DFT-PBEsol gives YScAuGa (P-43m) (+0.8% biaxial strain in the (001) plane) a ΔE vs. the undeformed cell of 0.443 meV/atom and a mean biaxial stress (tension positive) of 0.367 GPa.
DFT (r2SCAN) predicts that TiSn3S4Se4 (Cm) (-3% uniaxial strain along [100]) has a theoretical minimum vertical band gap of 0.341 eV.
DFT-PBE predicts that LaScCr2O6 (R3) (at 5 GPa) has a cell volume per atom of 11.1 Å^3/atom.
WC gives Nb₅TiN₆ (Cmmm) a DOS near EF (about ±0.4 eV) of 0.471 states/eV per atom.
PBE+rVV10L predicts that B2 MoW has a theoretical band gap Eg of 0.00 eV.
DFT-PBEsol predicts that Cd₂SeTe (P3m1) has a theoretical minimum vertical band gap of 0.151 eV.
PBE+rVV10L gives RbTaF3 (Pm-3m) (on the lattice of RbVF3) (remark: doubtful: a missing or small moment may come from starting with too little spin, or none) a theoretical band gap Eg of 0.00 eV.
MACE-MPA-0 (machine-learned potential) gives PtIrSi₂ (Pmn2₁) a Voigt–Reuss–Hill shear modulus of 88.93 GPa, a polycrystalline Young's modulus (Hill) of 234.2 GPa, a νH of 0.317, a polycrystalline longitudinal sound velocity of 5.175 km/s, a S-wave velocity of the polycrystalline material of 2.680 km/s and a Debye temperature derived from elastic moduli of 363.2 K.
DFT-PBE gives a free-standing 2D crystal of ScSbSTe₂ a softest optical mode frequency at q = 0 (negative if unstable) of 58.81 cm^-1.
DFT (LDA) gives SbBN₂ (Cmm2) a DOS near EF (about ±0.2 eV) of 0.374 states/eV per atom and an avg. Fermi velocity vF of 4.442 10⁵ m/s.
revPBE predicts that Zr2SnPtS8 (C2/c) has a theoretical band gap Eg of 0.69 eV.
PBE+D3 gives NaKH₂O₂ (Pm) an effective mass of electrons of 0.48 mₑ.
DFT-PBEsol gives ZrTiS4 (I-4m2) (+2% biaxial strain in the (110) plane, other dimensions held) a ΔE vs. the undeformed cell of 5.603 meV/atom and a mean biaxial stress (tension positive) of 2.232 GPa.
DFT (r2SCAN) gives AlGaBN₃ (P3m1) (at 6 GPa) a directional harmonic mean hole mass ⟨1/mh*⟩⁻¹ of 0.578 mₑ.
DFT-PBEsol gives HfTiMoN3 (P3m1) (-4.5% biaxial strain in the (11-20) plane, other dimensions held) (remark: doubtful) a ΔE vs. the undeformed cell of 104.1 meV/atom.
CHGNet 0.3.0 (machine-learned potential) gives SnPbO₃ (Pm3̄m) (at 20 GPa) a Voigt–Reuss–Hill shear modulus of 66.66 GPa, a polycrystalline Young's modulus (Hill) of 183.3 GPa, a C11 of 400.2 GPa, a C12 of 165.6 GPa, a C44 of 44.80 GPa and a νH of 0.375.
DFT-PBE predicts that cubic TiSrO₃ has a cell length a of 3.938 Å, a ρ_calc of 4.989 g/cm³ and a mean nearest-neighbor separation of 2.132 Å. Measurements on it find a = 3.905 Å (cubic perovskite, above 105 K) and a density of 5.12 g/cm³ (tausonite, cubic perovskite).
PET-MAD-S 1.6 (machine-learned potential) predicts that NaInCl4 (R-3m) has a formation energy from the elements of -1.45 eV atom⁻¹.
SevenNet-l3i5+D3(BJ) (machine-learned potential) gives ZrPbBr₆ (P312) a C44 of 2.99 GPa and a νH of 0.342.
DFT-PBE predicts that Nb₂ZrHf₂N₅ (I4mm) (+1.6% biaxial strain in the (100) plane) has a theoretical band gap Eg of 0.00 eV.
DFT-PBEsol predicts that orthorhombic AlAgO₂ has a longest center-to-vertex distance in the Ag coordination polyhedron of 2.481 Å.
DFT (LDA) gives Ni (Fm-3m) a DOS near EF (about ±0.2 eV) of 1.618 states/eV per atom, an avg. Fermi velocity vF of 2.943 10⁵ m/s, a spin polarization P close to the Fermi level of -79.15 % and a largest local spin magnetic moment μ_spin of 0.612 μ_B. Experiment gives it an ordered moment of 0.6 μB (fcc, for Ni, 0 K, neutron diffraction).
DFT-PBE gives Ag2Sn3 (P-3m1) a DOS near EF (about ±0.2 eV) of 0.447 states/eV per atom.
r2SCAN+D3(BJ)-ATM predicts that Al₃InN₄ (P3m1) has a directional harmonic mean hole mass ⟨1/mh*⟩⁻¹ of 0.762 mₑ.
DFT-PBEsol gives Nb₃Ti₂HfN₆ (C2/m) a cell length a of 13.40 Å, a length of lattice vector b of 3.064 Å, a c-axis length of 6.178 Å, a ρ_calc of 8.568 g/cm³, a mean nearest-neighbor separation of 2.131 Å and a lattice angle β of the conventional cell of 103.3 deg.
DFT-PBE gives zinc blende SiGe a cell volume per atom of 21.9 Å^3/atom.
DFT (r2SCAN) predicts that Ruddlesden-Popper Sr2ZrO4 (I4/mmm) (+2.4% biaxial strain in the (001) plane) has a lattice strain perpendicular to the (001) planes of -1.421 %.
DFT-PBEsol predicts that cubic BaSnO3 (Pm-3m) has a cell volume per atom of 14.0 Å^3/atom. When BaSnO3 (Pm-3m) is measured, the volume is 13.87 Å³/atom (diffraction).
DFT-PBEsol predicts that ZrZn₄P₂As₂ (P4/mmm) has a cell length a of 3.901 Å, a c-axis length of 11.38 Å, a ρ_calc of 5.415 g/cm³ and a mean nearest-neighbor separation of 2.456 Å.
DFT-PBEsol gives SnTiSr₂O₆ (Fm3̄m) (+1% uniaxial strain along [110]) (remark: doubtful: the result may have an error that comes from the set-up or the analysis) an effective mass of electrons of 2.96 mₑ.
DFT-PBEsol predicts that NbAlCa₂O₆ (P4/mmm) (remark: doubtful: it includes the strain energy of another functional's geometry) has a formation energy from the elements of -3.01 eV atom⁻¹.
LAK gives Sn₂AuPd (P3̄m1) (-1% uniaxial strain along [0001]) a theoretical band gap Eg of 0.00 eV.